Calculated properties

Within DFT-r2SCAN, In<sub>2</sub>AlAs<sub>3</sub> (I-4m2, No. 119) (-2% [110] uniaxial strain) is found to have an a-axis length of 4.186 Å, a c-axis lattice parameter of 18.02 Å, a theoretical density of 5.067 g/cm^3, an average nearest-neighbor distance of 2.551 Å, a shortest center-to-vertex distance in the Al coordination polyhedron of 2.483 Å and a largest Al–ligand distance in the first coordination shell of 2.483 Å.

Ta<sub>4</sub>V<sub>3</sub>C<sub>7</sub> (R-3m, No. 166) (+4.5% shear, axes [1-100] and [0001]) was studied in DFT-PBE, where its electronic DOS in a window of about ±0.4 eV centered on the Fermi energy equals 0.459 states/eV per atom, its ΔE vs. the undeformed cell equals 14.91 meV/atom and its shear stress τ equals 10.10 GPa.

WMoO<sub>6</sub> (Pm, No. 6) ((001)-plane biaxial strain: +1.2%) was studied in optB88-vdW (remark: doubtful), where its hole effective mass (harmonic mean over directions) equals 1.800 m₀.

Within WC, α-AlH<sub>3</sub> is found to have a V/N of 8.0 Å³ per atom. In the lab, AlH3 (Pnnm) shows a volume of 9.52 Å³/atom (293 K, diffraction).

In6PAs4Sb (Pm) (+1% biaxial strain in the (001) plane) was studied in DFT-r2SCAN, where its V/N equals 29.5 Å³ per atom.

CsKMnF<sub>6</sub> (F-43m, No. 216) (lattice parameters set to CsRbMnF<sub>6</sub> values) was studied in DFT-r2SCAN, where its magnetization M equals 0.33 Bohr magnetons per atom.

Sn4S7Se (P3m1) (+1.2% biaxial strain in the (0001) plane) was studied in PET-MAD-S 1.6+D3(BJ) (machine-learned potential), where its ΔE vs. the undeformed cell equals 3.304 meV/atom and its avg. in-plane stress (+ = tension) equals 1.860 GPa.

MnRh2Sn (Fm-3m) (on the lattice of MnRh2Ge) was studied in WC, where its electronic DOS in a window of about ±0.2 eV centered on the Fermi energy equals 0.479 states/eV per atom, its average Fermi velocity equals 4.270 10⁵ m/s, its near-E<sub>F</sub> spin polarization equals -0.98 % and its maximum site-projected spin moment equals 3.563 μ_B.

Ga2AsBi (P-4m2) (at 0.5 GPa) was studied in DFT (LDA), where its electronic DOS in a window of about ±0.2 eV centered on the Fermi energy equals 0.399 states/eV per atom and its average Fermi velocity equals 10.43 10⁵ m/s.

MgCdZn2Se4 (Cm) was studied in HSE06@PBE, where its calculated minimum direct band gap equals 2.235 eV.

Within DFT-PBE, ZrSi<sub>4</sub>C<sub>5</sub> (R3m, No. 160) is found to have a V/N of 11.6 Å³ per atom.

Within DFT-PBE, YSc<sub>2</sub>InN<sub>4</sub> (P2/m, No. 10) (-1% [001] uniaxial strain) is found to have an a-axis length of 5.685 Å, a cell length b of 3.318 Å, a c-axis lattice parameter of 5.693 Å, a theoretical density of 5.737 g/cm^3, an average nearest-neighbor distance of 2.289 Å and a shortest center-to-vertex distance in the In coordination polyhedron of 2.378 Å.

MnPS<sub>3</sub> (C2/m, No. 12) ((001)-plane biaxial strain: -0.8%) was studied in rev-vdW-DF2, where its maximum site-projected spin moment equals 4.141 μ_B, its ΔE vs. the undeformed cell equals 1.201 meV/atom and its avg. in-plane stress (+ = tension) equals -1.086 GPa. Experiment gives unstrained MnPS3 (C2/m) an ordered moment of 4.43 μB (for Mn, by neutron diffraction).

Sn<sub>4</sub>Si (R-3m, No. 166) was studied in GFN1-xTB (tight binding), where its V/N equals 31.4 Å³ per atom.

1T-SnSe<sub>2</sub> was studied in optB88-vdW, where its V/N equals 27.4 Å³ per atom. Experiment gives it a volume of 25.74 Å³/atom (diffraction).

WMoS<sub>4</sub> (P-6m2, No. 187) ((0001)-plane biaxial strain: +1.5%) was studied in DFT (LDA), where its calculated band gap E<sub>g</sub> equals 0.65 eV. Measurements on unstrained WMoS4 (alloy, P63/mmc) find a band gap of 1.4 eV (photoluminescence at ambient conditions).

A 2D sheet of CoCrCl<sub>6</sub> was studied in DFT-PBEsol, where its average nearest-neighbor distance equals 2.236 Å, its z<sub>max</sub> − z<sub>min</sub> of the atomic positions equals 2.568 Å, its a-axis length equals 5.797 Å and its average nearest-neighbor distance at the 6-coordinate Co site equals 2.226 Å.

Within DFT-PBE, InGa<sub>3</sub>AlSb<sub>5</sub> (Imm2, No. 44) ((001)-plane biaxial strain: -1.2%) is found to have a V/N of 30.9 Å³ per atom.

Zn2GaAl3O8 (Cm) (-4.5% biaxial strain in the (010) plane, other dimensions held) was studied in PBE+D4, where its average electron effective mass equals 0.37 m₀.

Within DFT-PBEsol, GeSiO<sub>4</sub> (Cmmm, No. 65) is found to have a low-frequency dielectric constant of 12.5.

CoRuAl2 (P4/mmm) was studied in DFT-PBEsol, where its V/N equals 12.3 Å³ per atom.

BiNbO<sub>2</sub> (R-3m, No. 166) (lattice parameters set to ScNbO<sub>2</sub> values) was studied in DFT-PBEsol, where its average nearest-neighbor distance equals 2.117 Å and its average nearest-neighbor distance at the 6-coordinate Bi site equals 2.431 Å.

Within DFT-PBEsol, Mg<sub>4</sub>As<sub>2</sub>S (P3m1, No. 156) (P3m1 ordering, 25% unlike pairs) is found to have an E<sub>f</sub> of -0.54 eV per atom.

Within DFT-PBEsol, Cs2AgBiF6 (Fm-3m) (remark: doubtful; without LO-TO splitting) is found to have a highest Γ-point phonon frequency of 437 1/cm.